| Compound | Space group | observed | Method | V/N [A^3/atom] |
|---|---|---|---|---|
| In2Zn2Te5 | C2 | - | r²SCAN+rVV10 | 32.3 |
| Ca2Ge3 | P2_1/m | - | r²SCAN | 24.2 |
| Nb2Ti7C6Sb2 | C2/m | - | r²SCAN | 13.8 |
| AlSb | F-43m | volume 28.86 Å³/atom (diffraction) | r²SCANh | 29.3 |
| Ba8Ta16PoO87P16 | C2 | - | r²SCAN | 14.2 |
| Cu3NaGe4O12 | Im-3 | - | r²SCAN | 9.2 |
| Y2O2(O2) | C2/m | Y2O2(O2) (P21/c): volume 17.16 Å³/atom (diffraction) | r²SCAN+rVV10 | 13.4 |
| BaCa4Cu2N4 | P4/ncc | volume 19.39 Å³/atom (diffraction) | HSE06 | 19.2 |
| TaNb2CdP2S2 | P-6m2 | - | r²SCAN | 18.3 |
| Zr3N4 | Cmcm | Zr3N4 (I-43d): volume 10.94 Å³/atom (diffraction) | r²SCAN | 12.3 |
| AlZn2MgN3 | R3m | - | r²SCAN | 11.4 |
| LuPbO2 | R-3m | - | r²SCAN | 17.4 |
| Ba2In2O5 | Pbam | Ba2In2O5 (Ima2): volume 16.97 Å³/atom (diffraction) | r²SCAN+U | 16.4 |
| CrZn3CdON4 | P1 | - | r²SCAN+rVV10 | 11.9 |
| fergusonite LaNbO4 | C2/c | volume 13.95 Å³/atom (diffraction) | r²SCAN | 14.0 |
| C5O10BCl3 | P1 | - | r²SCAN+rVV10 | 17.8 |